At the DFT-r2SCAN level, hexagonal B2LuRu3 (P6/mmm, hexagonal) shows a mean atomic volume of 13 Å3/atom. In experiments on it, the volume is 12.88 Å³/atom (diffraction).

According to DFT-r2SCAN, tetragonal In4SrY3 (P4/mmm, tetragonal) has a mean atomic volume of 28 Å3/atom.

According to DFT-r2SCAN, La5YAu6 (Immm) has a mean atomic volume of 26 Å3/atom.

At the DFT-r2SCAN level, tetragonal Al2S8Zn5 (I-4m2, tetragonal) shows a mean atomic volume of 20 Å3/atom.